HSE06 hybrid DFT gives SrAg2Te2(1 0 0) surface (I4/mmm) (4.2 Å slab) a calculated band gap of 1.03 eV.

HSE06 hybrid DFT predicts that delafossite AgInO2 (R-3m) has a calculated band gap of 1.62 eV. Measurements on AgInO2 (R-3m) find an optical gap of 2.1 eV (from a Tauc plot, at an unstated temperature, by diffuse reflectance, on a powder).

HSE06 hybrid DFT predicts that CaZn(11-20) surface (R-3m) (4.3 Å slab) has a calculated band gap of 0.00 eV.

GGA-PBEsol gives Fe5IrCo8 (Amm2) a calculated band gap of 0.00 eV.

TPSS predicts that AlInB4N2Sb4 (Cm) has a calculated band gap of 0.00 eV.

HISS+SOC gives LuAu3 (Pmmn) a calculated band gap of 0.00 eV.

HISS gives ordered Hf0.8Zr0.2C (I4/m) a calculated band gap of 0.00 eV.

HSEsol predicts that Cu2SiSeTe2(0 1 0) surface (Cmc2_1) (10.5 Å slab) has a calculated band gap of 0.50 eV.

HISS predicts that the (110) surface of ScAgF4 (P21/c) (9.7 Å film) has a calculated band gap of 5.13 eV.

GGA-PBEsol predicts that Ti4Mo3 (C2/m) has a calculated band gap of 0.00 eV.

HSE06 hybrid DFT gives a (110) film of Cr3Pd2 (ca. 8 Å thick) a calculated band gap of 0.00 eV.

BLYP predicts that In3Al3N5As (Cm) has a calculated band gap of 0.00 eV.